* lithium metathiogermanate (space group Cmc21): DFT-LDA attenuation length at a wavelength of 30.4 nm from time-dependent DFT 194.3 nm, attenuation length at a wavelength of 58.4 nm from time-dependent DFT 27.2 nm, reflectivity at 30.4 nm (TDDFT) 0.13 %, reflectivity at 58.4 nm (TDDFT) 5.3 %, ratio of the absorption depth at 30.4 nm to that at 58.4 nm 7.1
* ThPO (space group P-3m1): DFT (r2SCAN) theoretical direct band gap 0.53 eV
* BaPd2Al2 (space group I4/mmm): DFT (PBEsol) ρ(300 K) for 8 nm × 8 nm wire 20.8 uOhm cm
* thallium tetrachloroaluminate (space group I41/a): DFT (r2SCAN) maximum phonon frequency ω_max at the Gamma point (no NAC) 479 1/cm, position of the strongest Raman peak between 120 and 400 cm⁻¹ 343 1/cm, absolute Raman efficiency of the dominant line in the 120–400 cm⁻¹ window 100.2 10⁻⁹ per cm and steradian, total Raman scattering efficiency in the 120–400 cm⁻¹ range (excluding LO modes) 210.3 10⁻⁹ per cm and steradian, fraction of the full spectrum's integrated Raman intensity due to the strongest line from 120 to 400 cm⁻¹ 23 %
* AcBiTe (space group P4/nmm): DFT (r2SCAN) formation energy -1.44 eV per atom
* RbAc2CuTeSe3 (space group Cmcm): hybrid DFT (HSE06) theoretical direct band gap 2.26 eV
* thorium diselenide (space group P-62m): hybrid DFT (HSE06) theoretical direct band gap 0.53 eV
* Li2MoO5H2 (space group Cc): r²SCAN+rVV10 magnetic moment per atom 0.00 Bohr magnetons per atom
* beta-Mg3As2 (space group P-3m1): a calculation of effective masses (r²SCAN on HSE06's structure, without spin-orbit coupling) effective hole mass m_h* along the direction of smallest mass 0.13 m0, hole effective mass in the heaviest direction 1.35 m0, splitting between the top two valence bands at the VBM 0.54 eV, minimum energy separation to the next conduction band for states near the CBM 0.57 eV, smallest energy separation to the next band among states near the valence band maximum 0.45 eV, r2SCAN mean effective mass m* of the heavier carrier type 0.32 m0
* InZr2C MAX phase: DFT (r2SCAN) hyperbolic window width ΔE 0.00 eV, chroma C* 5, CIE 1976 lightness (L*) 76, a* (CIE 1976 L*a*b*) -3, colour coordinate b* 4, smallest eigenvalue of the plasma frequency tensor 1.79 eV
* ThPtSi (space group I41md): DFT (r2SCAN) bulk resistivity at room temperature 108.6 uOhm cm
* Pt3ScH (space group Pm-3m): DFT (r2SCAN) density 15.83 g cm⁻³, E_coh 5.47 eV per atom, DOS at the Fermi level 0.036 per eV per atom
* russellite BWO: DFT (r2SCAN) maximum longitudinal piezoelectric stress coefficient 4.28 C m⁻², maximum longitudinal piezoelectric strain coefficient 47.0 pC/N, g_33,max 88.4 mV m/N, largest shear component of the piezoelectric tensor d_ij 83.5 pC/N, hydrostatic charge constant (d_h) 46.3 pC/N, maximum electromechanical coupling coefficient k_t² 36.4 %
* TaCoSi (space group Pnma): DFT (r2SCAN) transport spin polarisation P_t (negative for minority spin) 0.0 %, minimum plasma frequency over all directions 1.18 eV, ω_p (maximum over directions) 1.75 eV, resistivity–mean free path product 55.0 10⁻¹⁶ Ω m², ρλ along the best axis 41.2 10⁻¹⁶ Ω m², resistivity × electron MFP, worst axis 75.6 10⁻¹⁶ Ω m²
* manganese tribromide (space group P-1): r²SCAN+rVV10 formation energy -0.94 eV per atom
* AlAgGeSe4 (space group I-4): r²SCAN, for one domain at 0 K magnitude of the longitudinal piezoelectric coefficient d_33 along c 0.0 pC/N
* K2TeO3 (space group P21/c): r²SCAN+rVV10 volume 18.8 Å3/atom [experimental value: K2TeO3 (P-3): volume 20.11 Å³/atom (diffraction)]
* SnBaS2 (space group P21/c): DD-r²SCANH with spin-orbit coupling DD-r²SCANH direct–fundamental gap difference E_g,dir − E_g 0.03 eV
* Al8CuPt3 (space group Pm-3m): DFT (r2SCAN) density 7.11 g cm⁻³, energy above the convex hull of competing phases 4 meV atom⁻¹, E_coh 4.91 eV per atom, DOS at the Fermi level 0.37 per eV per atom
* Ac2O2CN2 (space group P-3m1): hybrid DFT (HSE06) theoretical direct band gap 4.72 eV
* SrAl2Se4 (space group I422): DFT (r2SCAN) magnetic moment per atom 0.00 Bohr magnetons per atom
* Al2Se3 (space group Cc): DFT (r2SCAN) electronic dielectric permittivity ε_el (r2SCAN meta-GGA) 5.33
* BeLiBN2 (space group Pmm2): DFT (r2SCAN) volume 8.8 Å3/atom
* Nb2NaPTe2 (space group P-3m1): PBE, from the Fermi surface ⟨ω_p⟩ 1.66 eV